At the DFT-PBEsol level, KCoSe2 (R3m) shows a volume per atom of 21 Å3/atom.

According to DFT-r2SCAN, RbCsBr<sub>2</sub> (R-3m, No. 166) has a volume per atom of 45 Å3/atom.

According to rVV10, 2H-TaS2 (P63/mmc) has a volume per atom of 20 Å3/atom. Experimentally, it has a volume of 19.18 Å³/atom (diffraction).

At the HSEsol level, Nb<sub>6</sub>WZn (I4/mmm, No. 139) shows a volume per atom of 17 Å3/atom.

According to DFT-HSE06, Ti<sub>2</sub>VAlC<sub>2</sub> (P6<sub>3</sub>mc, No. 186) has a volume per atom of 12 Å3/atom.

According to PET-OMat-S (machine-learned potential), Hg<sub>3</sub>ZnTe<sub>4</sub> (Amm2, No. 38) has a volume per atom of 35 Å3/atom.

According to SevenNet-0 (machine-learned potential), Sc2TiAlO (P4/mmm) (remark: doubtful: it relaxed to a cell whose proportions differ from the given one's by over 8%) has a volume per atom of 16 Å3/atom.

At the MACE-MPA-0 (machine-learned potential) level, Ga<sub>3</sub>Al<sub>2</sub>P<sub>4</sub>Sb (R3m, No. 160) shows a volume per atom of 22 Å3/atom.

At the rVV10 level, MnFeSe2 (P-4m2) (remark: doubtful: the run may have ended in a false, metastable or unconverged electronic or spin state) shows a volume per atom of 19 Å3/atom.

At the DFT-r2SCAN level, AgAlSe2 (P3m1) shows a volume per atom of 21 Å3/atom. When AgAlSe2 (I-42d) is measured, the volume is 23.83 Å³/atom (diffraction).

According to DFT-PBEsol, Cs<sub>2</sub>SrMg<sub>2</sub>S<sub>4</sub> (C2/m, No. 12) has a volume per atom of 29 Å3/atom.

According to Stillinger-Weber (force field), Zn<sub>6</sub>SSe<sub>2</sub>Te<sub>3</sub> (P3m1, No. 156) has a volume per atom of 25 Å3/atom.

At the PET-OMat-S+D3(BJ) (machine-learned potential) level, CsKMg2Sb2 (P4mm) shows a volume per atom of 33 Å3/atom.

According to DFT-HSE06, AlB2-type HfB<sub>2</sub> (P6/mmm, No. 191) has a volume per atom of 10 Å3/atom. As measured, it has a volume of 9.90 Å³/atom (diffraction).

At the PET-OMAD-S (machine-learned potential) level, GaVO<sub>4</sub> (Cmcm, No. 63) shows a volume per atom of 11 Å3/atom.

At the DFT (LDA) level, Ga<sub>2</sub>AlAs<sub>3</sub> (P3m1, No. 156) shows a volume per atom of 22 Å3/atom.

At the r²SCAN+rVV10 level, AgIr<sub>2</sub>Cu (P4/mmm, No. 123) shows a volume per atom of 14 Å3/atom.

At the PET-MAD-S 1.6 (machine-learned potential) level, CsRbLi<sub>2</sub>Hg<sub>2</sub>S<sub>4</sub> (Cmm2, No. 35) shows a volume per atom of 27 Å3/atom.

At the BEEF-vdW level, KSbSe<sub>2</sub> (C2/c, No. 15) shows a volume per atom of 36 Å3/atom. Experimentally, KSbSe2 (P-1) has a volume of 30.48 Å³/atom (diffraction).

At the DFT-PBEsol level, Pt<sub>3</sub>Mg<sub>2</sub>Cu (P-3m1, No. 164) shows a volume per atom of 15 Å3/atom.

According to DFT-PBEsol, Au3Pd2 (Immm) has a volume per atom of 16 Å3/atom.

At the DFT-r2SCAN level, Ag<sub>5</sub>Al<sub>3</sub> (Cmmm, No. 65) shows a volume per atom of 16 Å3/atom.

At the r²SCAN+D3(BJ) level, SbAsSe<sub>3</sub> (C2/m, No. 12) shows a volume per atom of 26 Å3/atom.

According to SevenNet-0 (machine-learned potential), K2In2SiGe3O12 (P1) has a volume per atom of 14 Å3/atom.

At the HISS level, Ca<sub>2</sub>SnSiAs<sub>4</sub> (I-4, No. 82) shows a volume per atom of 27 Å3/atom.

At the vdW-DF3-opt2 level, PbSi<sub>3</sub>CGe<sub>3</sub> (Pmm2, No. 25) shows a volume per atom of 21 Å3/atom.

At the DFT-PBEsol level, Rb2NaAgTiSe4 (C222) shows a volume per atom of 30 Å3/atom.

At the PBEsol+D3 level, CN (Pnnm, No. 58) (-4.5% biaxial strain parallel to (010)) shows a volume per atom of 6 Å3/atom.

At the DFT-r2SCAN level, AgAl<sub>3</sub> (Pmmn, No. 59) shows a volume per atom of 16 Å3/atom.

According to DFT-HSE06, Fe<sub>2</sub>BiSbO<sub>8</sub> (Immm, No. 71) (under uniaxial strain of +1.6% in the [100] direction) has a volume per atom of 12 Å3/atom.

According to r²SCAN+rVV10, SnS (Cmc21) (-1.5% biaxial strain in the (001) plane) has a volume per atom of 24 Å3/atom. In experiments on unstrained SnS (Pnma), the volume is 24.31 Å³/atom (diffraction).

According to DFT-HSE06, YSc<sub>4</sub>InN<sub>6</sub> (Pm, No. 6) has a volume per atom of 12 Å3/atom.